At the MACE-MPA-0 (machine-learned potential) level, InAl₄As₄Sb [R3m] ((0001) biaxial strain, ε = -0.5%) shows a V/N of 25.5 Å3/atom.
According to r²SCAN+D3(BJ), Mo2VSe4Te2 [P3m1] (remark: doubtful: it includes the strain energy of another functional's geometry) has an E_form of -0.58 eV/atom.
At the PET-OMat-S (machine-learned potential) level, CuInSe₂ [C2/m] (P2/m configuration, 50% heteroatomic pairs) shows a V/N of 20.7 Å3/atom. Experiment gives CuInSe2 (I-42d) a volume of 24.26 Å³/atom (diffraction).
According to DFT-PBEsol, SrMg₂AlGe [I4mm] (using the SrMg₂SnGe cell parameters) has a calculated Eg of 0.00 eV.
At the GW (G₀W₀@HSE06) level, Mg3SnSi2O8 [C2/m] (-1% biaxial strain in the (100) plane) shows a calculated minimum direct band gap of 4.539 eV.
At the r²SCAN+rVV10 level, Sr₃Sc₂O₆ [I4/mmm] (shear strain of +6.75% between the [100] and [001] directions) shows a conduction-band effective mass of 1.31 m_0.
According to DFT-HSE06, Cu₂AlInO₄ [R3̄m] has a V/N of 11.8 Å3/atom.
At the DFT (LDA) level, InSbSSe2 [P3m1] (+1% uniaxial strain along [11-20]) shows a V/N of 24.0 Å3/atom.
According to DFT-PBEsol, TiNbAl6 [Cmme] has a V/N of 15.7 Å3/atom.
At the r²SCAN+D3(BJ) level, tetragonal Sr₃Ru₂O₇ shows a magnetic moment of 0.34 μB per atom.
At the DFT-r2SCAN level, Cd₄Hg₃S₆Se [R3m] shows a conduction-band effective mass of 0.06 m_0.
At the MACE-MPA-0 (machine-learned potential) level, CrPd₅Te [P4/mmm] (P = 8 GPa) shows a V/N of 16.2 Å3/atom.
According to optB88-vdW, CdO [Fm-3m] (+0.8% biaxial strain in the (001) plane) has a calculated Eg of 0.00 eV. As measured, unstrained CdO (Fm-3m) has an optical gap of 2.3 eV (direct).
At the DFT-r2SCAN level, Aurivillius-phase BaBi₂Ta₂O₉ [I4/mmm] shows an absorption edge at α = 10 μm⁻¹ of 3.988 eV, a reflectivity at 589 nm of 18.01 %, an index of refraction at 589 nm of 2.475, an optical constant k at λ = 589 nm of 0.000, an index of refraction at 193 nm of 2.220 and an optical constant k at λ = 193 nm of 1.724.
According to MACE-MPA-0 (machine-learned potential), Ag₂HgSbTe₄ [I4̄2m] (remark: without LO-TO splitting) has an ω_max(Γ) of 131 1/cm.
At the DFT-r2SCAN level, KGaOS [Pmm2] shows a V/N of 20.5 Å3/atom.